[r2SCAN+rVV10] F3 N1 Na2 Sr2 [R-3m]: formation energy = -2.50 eV per atom
[DFT (r2SCAN)] Y2Os2Rh3B4 [Fmmm]: formation energy = -0.65 eV per atom
[r2SCANh] LuTaO4 [P4/nbm]: formation energy = -3.52 eV per atom
[DFT (PBE)] Al1 Pr1 Si1 [I4_1md], no spin: formation energy = -0.66 eV per atom
[DFT (PBEsol)] Co2 K1 Sb2 [I4/mmm]: formation energy = -0.13 eV per atom
[DFT (r2SCAN)] Ba1 Li4 Te3 [R-3m]: formation energy = -1.41 eV per atom
[DFT (r2SCAN)] Eu2 Mo1 O4 S2 [I-42m]: formation energy = -2.22 eV per atom
[DFT (PBE)] Li1 S2 Sn1 [R-3m]: formation energy = -0.72 eV per atom
[DFT (r2SCAN)] Heusler Co2MnSi: formation energy = -0.49 eV per atom [observed: formation enthalpy -169.6 kJ/mol (powder, 298 K, high-temperature direct synthesis calorimetry)]
[DFT (r2SCAN)] PmPd6Bi [Fm-3m]: formation energy = -0.51 eV per atom
[HSE06+D3] Br2 Pt4 S3 [I-4m2]: formation energy = -0.47 eV per atom
[r2SCAN+D4] β-SiBr4: formation energy = -0.90 eV per atom
[DFT (r2SCAN)] Na3 Pt3 Sb2 [R-3m]: formation energy = -0.48 eV per atom
[DFT (r2SCAN)] B4 Cr1 [Immm]: formation energy = -0.26 eV per atom
[hybrid DFT (HSE06)] Ir1 Na1 O6 Ru1 [P312]: formation energy = -0.86 eV per atom
[DFT (PBE)] B1 H4 Na1 [Ama2]: formation energy = -0.31 eV per atom [observed: B1 H4 Na1 (Fm-3m): formation enthalpy -191 kJ/mol]
[r2SCAN+U] F7 Tc1 V1 [Cmmm]: formation energy = -2.72 eV per atom
[r2SCAN+rVV10] Cl3 Tl1 [C2/m]: formation energy = -0.94 eV per atom [observed: formation enthalpy -315.1 kJ/mol (monoclinic, 298 K)]
[DFT (r2SCAN)] Re1 Sc1 [P4/nmm], no spin: formation energy = -0.16 eV per atom
[DFT (r2SCAN)] La1 Sn2 Zn1 [I4/mmm]: formation energy = -0.56 eV per atom
[DFT (r2SCAN)] Sr3Al2W2O12 [P-4m2]: formation energy = -3.00 eV per atom
[DFT (r2SCAN)] Ca1 Ge1 Ni3 Zn1 [P-62m]: formation energy = -0.36 eV per atom
[DFT (r2SCAN)] YNi2ZnAl6 [P6/mmm]: formation energy = -0.35 eV per atom
[hybrid DFT (HSE06)] Be2 H5 K1 [C2]: formation energy = -0.21 eV per atom